{"compound": "TiVC2", "space_group": "P4/mmm", "method": "PBE", "ΔHf [eV/atom]": -0.7}
{"compound": "rock-salt silver chloride", "system": "+2% biaxial strain in (001), no Poisson relaxation", "method": "LDA", "remark": "without LO-TO splitting", "maximum zone-center phonon frequency (no LO-TO splitting) [cm-1]": 131, "expt.": "unstrained AgCl (Fm-3m): highest zone-centre phonon 105 cm⁻¹ (290 K, far-infrared reflection)"}
{"compound": "monoclinic CaAgZn", "space_group": "#12", "method": "WC", "average volume per atom [A^3/atom]": 21}
{"compound": "Ni3Cu5", "space_group": "P2/m", "method": "revPBE", "ΔHf [eV/atom]": 0.0}